Computed values

SiGe₂S₆ (space group Fdd2); r2SCAN; ρ 2.458 g cm⁻³; avg. NN distance r_NN 2.176 Å; lattice parameter b 22.26 Å; mean interatomic distance between germanium and its 4 nearest neighbouring atoms 2.228 Å; mean interatomic distance between silicon and its 4 nearest neighbouring atoms 2.138 Å
ZrTa₂GaC₂ (space group P6₃mc); r2SCAN; density of states within about 0.4 eV of the Fermi energy 0.295 states/eV per atom
SrCaPt₃Zn (space group R3m), uniaxial strain ∥ [11̄00]: +1.5%, transverse dimensions constant; PBEsol; wavenumber of the lowest-lying optical phonon at the Brillouin zone centre (negative if imaginary) 75.20 cm^-1
HfNbC₂ (space group R3̄m), +3% biaxial strain in (112̄0), no Poisson relaxation; rSCAN (remark: doubtful: the average over energy may be far from the value at the Fermi level itself, and can even change the other way); density of states within about 0.2 eV of the Fermi energy 0.335 states/eV per atom
Hf₃ZrN₃ (space group R3m); PBEsol (remark: without LO-TO splitting); ω_max(Γ) 571 cm^-1
NbWVO₉ (space group P3m1); r2SCAN; theoretical band gap E_g 0.0 eV
Sr2GeO4 (space group I4/mmm), -1% biaxial strain in the (001) plane; HSE06; theoretical band gap E_g 4.7 eV
HgRh2O4 (space group Fd-3m); r2SCAN; V/N 12 Å³/atom
ZrNbC2 (space group R-3m); LDA; V/N 12 Å³/atom
PbCd₃S₄ (space group Cm), in the unit cell of PbCd₃Se₄; r2SCAN; wavenumber of the lowest-lying optical phonon at the Brillouin zone centre (negative if imaginary) 34.84 cm^-1
ZrAu₂In (space group Pmmm), in the unit cell of ZrIr₂In; HSE06; density of states within about 0.2 eV of the Fermi energy 0.413 states/eV per atom; average electron speed at the Fermi level 6.860 10⁵ m/s
YInGe2O7 (space group C2); r²SCAN+rVV10+SOC; V/N 13 Å³/atom
BaMgHg₂Al₂ (space group P3̄m1); HSE06; wavenumber of the lowest-lying optical phonon at the Brillouin zone centre (negative if imaginary) 30.11 cm^-1
ordered TiMoS₂.₅Te₁.₅ (space group P3m1); MS-B86bl; density of states within about 0.4 eV of the Fermi energy 0.419 states/eV per atom
Cd₅ZnS₅Te (space group Cm); PET-OMat-S (machine-learned potential); wavenumber of the lowest-lying optical phonon at the Brillouin zone centre (negative if imaginary) -66.65 cm^-1
RbScGeBr5Cl (space group P1); PBEsol; Hill shear modulus 4.91 GPa; VRH Young's modulus 13.12 GPa; highest Γ-point phonon frequency of the simulation cell 282.2 cm^-1; enthalpy of mixing ΔH_mix from the P312 end members RbScGeCl₆ and RbScGeBr₆ -0.495 meV/atom; VRH Poisson's ratio 0.336; longitudinal sound velocity v_l (polycrystalline) 2.418 km/s
Sc₂ZnAl₃ (space group R3̄m); PBEsol; formation enthalpy -0.5 eV atom⁻¹
ordered TlGaS₁.₅Se₀.₅ (space group Cm); r²SCAN+rVV10; V/N 26 Å³/atom
Rb2Na2MgZn3As4 (space group Fmm2), at 4.5 GPa; PBEsol; V/N 22 Å³/atom
Cr₄C₅ (space group I4/m); PBEsol; second-order elastic constant C33 630.6 GPa; second-order elastic constant C44 119.5 GPa; VRH Poisson's ratio 0.362
InN (space group F4̄3m), under an applied pressure of 7.5 GPa; AM05; V/N 15 Å³/atom [expt.: InN (P63mc) at ambient pressure: volume = 15.39 Å³/atom (diffraction)]
IrNiSi₄ (space group P4/mmm); AM05; density of states within about 0.2 eV of the Fermi energy 0.187 states/eV per atom
Cs₂SrZn₂S₄ (space group C2/m); r2SCAN; direction-averaged optical dielectric constant 4.123; zero-frequency electronic refractive index (directional average) 2.031
TiGe₂O₆ (space group P3̄1m); WC; formation enthalpy -2.1 eV atom⁻¹
ordered Ta₁.₅Nb₀.₅V₃Al (space group R3m); PBEsol; B_0 192 GPa
FeCoNi₂ (space group P4/mmm), +1% (001) biaxial strain; r2SCAN; net magnetic moment μ 1.5 μ_B/atom
InGa3N4 (space group P-43m); LDA (remark: doubtful: it includes the strain energy of another functional's geometry); enthalpy of mixing ΔH_mix from the F4̄3m end members GaN and InN 30.35 meV/atom
Ga₂Al₂BP₅ (space group R3m); GFN1-xTB (tight binding); wavenumber of the lowest-lying optical phonon at the Brillouin zone centre (negative if imaginary) 52.87 cm^-1
CaZnSSe (space group Pmm2); PET-OMat-S (machine-learned potential); formation enthalpy -1.2 eV atom⁻¹
RuPdAs (space group F4̄3m); PET-OMat-S (machine-learned potential); V/N 16 Å³/atom
SrGa₄O₇ (space group C2/c), uniaxial strain ∥ [010]: +1.5%, transverse dimensions constant; r2SCAN (remark: without LO-TO splitting); ω_max(Γ) 816 cm^-1
ordered In₂S₂Te₀.₅Se₀.₅ (space group Imm2); PET-OMAD-S (machine-learned potential); V/N 31 Å³/atom